First-principles data

* MgGeN2(11-20) surface (R3m), 6.4 Å thick layer: PBEsol electron affinity 4.08 eV
* InCuSSe (P3m1): PET-MAD-S 1.6 (machine-learned potential) average volume per atom 23.0 Å³/atom
* PbZn (Pm-3m): LAK (remark: doubtful) electronic density of states near the Fermi level (within about 0.4 eV) 0.430 states/eV per atom
* ordered Ga0.5Al0.5Sb(11-20) surface (P3m1), 11.0 Å thick layer: PBEsol (remark: doubtful: it includes the strain energy of another functional's geometry) surface energy 0.53 J m-2
* PbAu2 (C2/m), point defect Ag_Au (6-fold site), +2.4% biaxial strain in the (110) plane, 1/24 doping: LDA (VWN) calculated E_gap (HOMO-LUMO) 0.000 eV
* TaLaSr2As4 (C2/m): PBE cell length a 14.50 Å, b-axis lattice constant 4.121 Å, c lattice constant 7.266 Å, density 6.179 g cm⁻³, ⟨dNN⟩ 2.839 Å, β (conventional cell) 100.3 °
* Al3BN4 (P-42m), +2.4% biaxial strain in the (001) plane: PW91 calculated largest Eg near the Fermi energy 3.096 eV, calculated E_gap (HOMO-LUMO) 3.096 eV
* Na3As-type Na3Sb(10-10) surface, 4.6 Å thick layer: HSE06@PBE electron affinity 2.31 eV [experiment: Na3Sb (hexagonal, P63/mmc): electron affinity 2.5 eV (n-type)]
* PdTeSe(11-20) surface (P3m1), 3.9 Å thick layer: rev-vdW-DF2 surface energy 0.66 J m-2
* ScLaSb2O6 (R3m): PBE average volume per atom 18.4 Å³/atom
* TiTaB2(10-10) surface (R-3m), 3.7 Å thick layer: PBE ⟨dNN⟩ 2.005 Å, z_max − z_min of the slab's atomic positions 2.224 Å, shortest interatomic contact 1.802 Å
* IrAl, (110) film, about 11 Å thick, with Pt for the outermost Al: LDA (remark: doubtful) electronic density of states near the Fermi level (within about 0.2 eV) 0.568 states/eV per atom
* Li3MgAg4 (Im-3m): PET-OMat-S (machine-learned potential) K0 46 GPa
* ordered In0.2Ga0.8P (R3m): PBEsol heat of formation -0.34 eV/atom
* ordered NiGe0.5Si0.5(0 1 0) surface (Pmc21), 17.2 Å thick layer: r2SCAN surface energy 2.17 J m-2
* D03 W3Ta: PET-MAD-S 1.6 (machine-learned potential) Voigt–Reuss–Hill shear modulus 107.6 GPa, aggregate Young's modulus Y (VRH) 275.9 GPa, alloy formation energy referenced to the Im-3m phases of tantalum and tungsten -64.72 meV per atom, Poisson's ratio (Voigt–Reuss–Hill average) 0.283, longitudinal sound velocity vl (polycrystalline) 4.372 km/s, polycrystalline shear wave velocity 2.406 km/s
* TaS2, two-dimensional (2D) nanosheet: PBE WF 5.90 eV
* VZr2N3(10-10) surface (P-3m1), 5.4 Å thick layer: PBEsol (remark: doubtful) ⟨dNN⟩ 2.009 Å, z_max − z_min of the slab's atomic positions 4.173 Å, shortest interatomic contact 1.848 Å
* ordered InP0.5Sb0.5(11-20) surface (R3m), 8.9 Å thick layer: revPBE+D3(BJ) IP 4.77 eV
* NiPd2IrGe2(0 0 1) surface (P-4m2), 12.9 Å thick layer: LDA calculated electronic band gap 0.00 eV
* RuIrNiCu (Pmm2), (110) surface, 6.5 Å film: PBE ⟨dNN⟩ 2.548 Å, z_max − z_min of the slab's atomic positions 4.462 Å, shortest interatomic contact 2.526 Å
* NbS(11-20) surface (P-6m2), 8.2 Å thick layer: optB88-vdW WF 4.34 eV
* CsI3 (Pnma), (010) surface, 13.6 Å film: PBEsol ⟨dNN⟩ 3.132 Å, z_max − z_min of the slab's atomic positions 10.40 Å, shortest interatomic contact 2.882 Å
* Cu4Na2S3 (C2/m): PBEsol cell length a 15.97 Å, b-axis lattice constant 3.758 Å, c lattice constant 10.11 Å, β (conventional cell) 108.0 ° [experiment: a = 15.63, b = 3.86, c = 10.33 Å (diffraction, on the paper's own axes)]
* Cd10SeSTe8 (Pm): PET-MAD-S 1.6 (machine-learned potential) polycrystalline shear wave velocity 1.511 km/s, Debye temperature ΘD from the average sound velocity 157.0 K
* Al2InN3 (P3m1): PBE cell length a 3.254 Å, c lattice constant 8.079 Å, density 4.726 g cm⁻³, ⟨dNN⟩ 1.935 Å, shortest interatomic contact 1.871 Å
* MnPS3 (C2/m), point defect H_i^0, 30-atom supercell: HSE06 (remark: doubtful) total spin magnetic moment of the cell 0.500 μ_B, highest spin magnetic moment among all atomic sites 4.258 μ_B
* IrO2 (Cmmm), under +1% of biaxial strain in the (110) plane: PBEsol cell length a 6.294 Å, b-axis lattice constant 6.406 Å, c lattice constant 3.197 Å
* β-Si3N4 (P63/m), point defect Ga_Si, 1 out of 12: PBEsol (remark: doubtful: the moment doesn't fit the electron count, so bands are partly filled on this k-mesh) calculated largest Eg near the Fermi energy 4.107 eV, calculated E_gap (HOMO-LUMO) 0.000 eV [experiment: undoped Si3N4 (γ, spinel, Fd-3m): band gap 5.05 eV (direct)]
* galena (PbS) (Fm-3m), point defect v_S^0, 54-site supercell, μ_S at the S-rich limit: PBEsol ΔEf 2.16 eV
* Ca3S2Se (P-6m2): PET-OMat-S (machine-learned potential) elastic tensor component C44 28.66 GPa, Poisson's ratio (Voigt–Reuss–Hill average) 0.249, longitudinal sound velocity vl (polycrystalline) 5.670 km/s, polycrystalline shear wave velocity 3.277 km/s, Debye temperature ΘD from the average sound velocity 372.6 K
* Ga10Sb7PAs2 (Pm): PBEsol enthalpy of mixing ΔH_mix from the R3m end members Ga5P4As and Ga5Sb4As 17.49 meV per atom